DFT-r2SCAN predicts that Hf2Nb2C2PN [I4/mmm, no. 139] has a density of states within about 0.4 eV of the Fermi level of 0.391 states/eV per atom.

r²SCAN+D3(BJ)-ATM+SOC predicts that a Se-for-P substitution (site 2 of 2) in TiP-type hafnium phosphide (sublattice concentration 1/16) has a density of states within about 0.4 eV of the Fermi level of 0.298 states/eV per atom.

DFT (LDA) predicts that an As-for-Te substitution in Ti2CTe2 [I4/mmm, no. 139] (sublattice concentration 1/10) has a density of states within about 0.4 eV of the Fermi level of 0.677 states/eV per atom.

DFT-PBEsol gives a Sn-for-In substitution (3-fold site) in In2NAs [R3m, no. 160] (x_Sn = 25%) a density of states within about 0.4 eV of the Fermi level of 0.268 states/eV per atom.

PBE+D3(BJ) gives Ti3ZrS8 [P2/m] a density of states within about 0.4 eV of the Fermi level of 0.180 states/eV per atom.

DFT-PBEsol predicts that NiCuAl2 [P4/mmm, no. 123] has a density of states within about 0.4 eV of the Fermi level of 0.238 states/eV per atom, a shear modulus (Hill average) of 69.63 GPa, a Young's modulus (Hill average) of 181.2 GPa, an elastic constant C11 of 196.1 GPa, an elastic constant C12 of 129.9 GPa and an elastic constant C13 of 131.0 GPa.

r²SCAN+rVV10 gives MnCoSi [Pnma, no. 62] a density of states within about 0.4 eV of the Fermi level of 0.408 states/eV per atom, a spin polarisation near the Fermi level of -34.18 % and a largest spin moment on one atom of 3.103 μB. Measurements on it find an ordered moment of 2.6 μB (for Mn, at 4.2 K, by neutron diffraction).

rVV10 predicts that Ge3Sb2Se6 [Cm, no. 8] has a density of states within about 0.4 eV of the Fermi level of 0.194 states/eV per atom.

DFT-PBE gives Ti2GaAs3 [P-6m2] a density of states within about 0.4 eV of the Fermi level of 0.492 states/eV per atom.

DFT-PBE predicts that CoNiCd2Sb8 [P-1] has a density of states within about 0.4 eV of the Fermi level of 0.616 states/eV per atom and an energy of mixing from NiCdSb4 and CoCdSb4 in the P21/c structure of 0.150 meV/atom.

DFT (LDA) predicts that an As-for-Ge substitution (next to 3 Ge and 1 Si) in ordered Ge2.5Si0.5C [P3m1, no. 156] (sublattice concentration 1/20) has a density of states within about 0.4 eV of the Fermi level of 0.166 states/eV per atom.

DFT-PBEsol gives ordered Al0.75In0.25 [Pm-3m, no. 221] a density of states within about 0.4 eV of the Fermi level of 0.442 states/eV per atom and an energy of mixing from Al and In in the Fm-3m structure of 135.0 meV/atom.

GFN1-xTB (tight binding) predicts that ordered Si0.125Ge0.875 [R3, no. 146] has a density of states within about 0.4 eV of the Fermi level of 0.137 states/eV per atom and an energy of mixing from Ge and Si in the R-3 structure of -24.97 meV/atom.

DFT-PBEsol predicts that Ge substituting for Si in fluorite-type CoSi2 [Fm-3m] (25% Ge) has a density of states within about 0.4 eV of the Fermi level of 0.377 states/eV per atom.

DFT-r2SCAN gives Ti5Al2C3 [R-3m, no. 166] a density of states within about 0.4 eV of the Fermi level of 0.319 states/eV per atom.

DFT-PBEsol gives PtNi3Si4 [Pm, no. 6] a density of states within about 0.4 eV of the Fermi level of 0.272 states/eV per atom.